Computed values

Task: estimate the r2SCAN+SOC result for trigonal Ag1 Al1 Cu1 (space group P$\bar{3}$m1).
Answer: theoretical band gap 0.00 eV

Task: estimate the r²SCAN result for monoclinic Mg1 Pb1 Sn2 Te4 (space group P2/m) (remark: doubtful: the gap is so narrow that the bands may be crossed or inverted).
Answer: theoretical band gap 0.13 eV

Q: What does HSE give for tetragonal As1 O1 Y1 Zn1 (space group P4/nmm) (cell parameters taken from YZnPO)?
A: The theoretical band gap is 1.88 eV.
Experimentally, unstrained As1 O1 Y1 Zn1 (P4/nmm) has a band gap of 1.9 eV (optical).

Q: What does r²SCAN give for KRb2Cu3As2 (space group R-3m)?
A: The theoretical band gap is 1.62 eV.

Q: What does HSE give for rhombohedral As2 Ga4 In1 P3 (space group R3m) (uniaxially strained by +1% along [11$\bar{2}$0])?
A: The theoretical band gap is 1.53 eV.

Task: estimate the r²SCAN result for Ni6SiAs (space group P4/mmm).
Answer: theoretical band gap 0.00 eV

Q: What does HSE give for monoclinic K2 Li2 O4 Th1 (space group C2/m)?
A: The theoretical band gap is 4.45 eV.

Q: What does HISS give for V2Al (space group Cmcm) (+3% biaxial strain in the (010) plane)?
A: The theoretical band gap is 0.00 eV.